* Al3P2Sb (I-4m2), +1% biaxial strain in the (001) plane: PET-OMat-S (machine-learned potential) cell volume per atom 24 Å^3/atom
* monoclinic SiSSe (C2/m), at 1 GPa: HSE06+D3 cell volume per atom 26 Å^3/atom
* monoclinic HgSe (C2/m): rVV10 cell volume per atom 26 Å^3/atom [measured: HgSe (F-43m): volume 28.07 Å³/atom (diffraction)]
* monoclinic AlGa3N2P2 (Cm): PBEsol cell volume per atom 15 Å^3/atom
* rhombohedral TlSbF6 (R-3m): PET-OMat-S (machine-learned potential) cell volume per atom 18 Å^3/atom
* rhombohedral Nb3ZrC3 (R3m): HSE03 cell volume per atom 13 Å^3/atom
* Y6SbO12 (R-3): SG4 cell volume per atom 13 Å^3/atom
* rhombohedral In2LaKBr6 (R3): HSE06 cell volume per atom 42 Å^3/atom
* tetragonal ordered NbMo2.5W0.5 (I4/mmm): PBEsol cell volume per atom 16 Å^3/atom
* orthorhombic Al4P2AsSb (Amm2), -1.5% biaxial strain in the (001) plane: rSCAN cell volume per atom 23 Å^3/atom
* hexagonal WTa3N4 (P-6m2): PBEsol cell volume per atom 10 Å^3/atom
* trigonal MoHfS3Te (P3m1): HSE06+D3(BJ) cell volume per atom 20 Å^3/atom
* trigonal Ga2Ag2LaSr (P-3m1): r2SCAN+SOC cell volume per atom 25 Å^3/atom
* tetragonal Pt2RhSc (P4/mmm): revTPSS cell volume per atom 15 Å^3/atom
* cubic IrRbK2H6 (Fm-3m): PET-OMAD-S+D3(BJ) (machine-learned potential) cell volume per atom 14 Å^3/atom
* monoclinic ordered RuAs1.5P0.5 (Pm): HSE06 cell volume per atom 16 Å^3/atom